Computed values

When SnPtGe (space group F-43m) is calculated with DFT (PBEsol), the ΔHf is -0.39 eV atom⁻¹.
We ran HSE06 hybrid DFT on Ta2Mo3C2N3 (space group P3m1) (remark: doubtful: it includes the strain energy of another functional's geometry) and found that its ΔHf is -0.58 eV atom⁻¹.
We ran HSE06 hybrid DFT on WCu4 (space group I4/m) and found that its volume per atom is 12.6 A^3/atom.
We ran DFT (PBEsol) on tetragonal ZrGaTl2 (space group I4/mmm, #139) (remark: without LO-TO splitting) and found that its maximum zone-center phonon frequency (no LO-TO splitting) is 166 cm⁻¹.
We ran PBEsol+DMFT on tetragonal CaPdN (space group P42/mmc, #131) (on the lattice of CaNiN) and found that its calculated band gap is 0.00 eV.
When orthorhombic Cu3Al (space group Imm2, #44) is calculated with r2SCAN meta-GGA, the volume per atom is 12.1 A^3/atom.
We ran HSE06 hybrid DFT on tetragonal Pt2Si (space group I4/mmm, #139) and found that its calculated band gap is 0.00 eV.
When Ta2NbSi (space group Ama2) is calculated with HSE06 hybrid DFT (remark: doubtful: the cell and its end members may not have kept one structure), the energy of mixing ΔE_mix (reference states: Nb3Si and Ta3Si, both in space group Pm-3n) is -5.657 meV/atom.
When orthorhombic CsRbLi4AsP (space group Pmm2, #25) is calculated with PET-MAD-S 1.6+D3(BJ) (machine-learned potential), the volume per atom is 24.3 A^3/atom.
We ran HSE06 hybrid DFT on trigonal Cu2Ga2Ge (space group P-3m1, #164) (remark: without LO-TO splitting) and found that its maximum zone-center phonon frequency (no LO-TO splitting) is 184 cm⁻¹.
When tetragonal Na2LiSbSe4 (space group I-4, #82) is calculated with DFT (PBEsol) (remark: doubtful: it relaxed to a cell whose proportions differ from the given one's by over 8%), the elastic tensor component C44 is 9.26 GPa.
When TiSi2-type TiGe2 (+2% biaxial strain in the (100) plane) is calculated with r2SCAN meta-GGA, the lattice constant a is 4.997 Å, the unit cell dimension b is 8.798 Å, the unit-cell edge length c is 8.906 Å, the calculated density is 6.552 g/cc, the mean nearest-neighbour (NN) spacing is 2.654 Å and the d_min(Ti–first shell) is 2.654 Å. Experimentally, TiGe2 (Fddd) has a = 8.618, b = 5.037, c = 8.796 Å (powder XRD, on the paper's own axes). Experimentally, unstrained TiGe2 (TiSi2 type, Fddd) has a density of 6.69 g/cm³ (X-ray).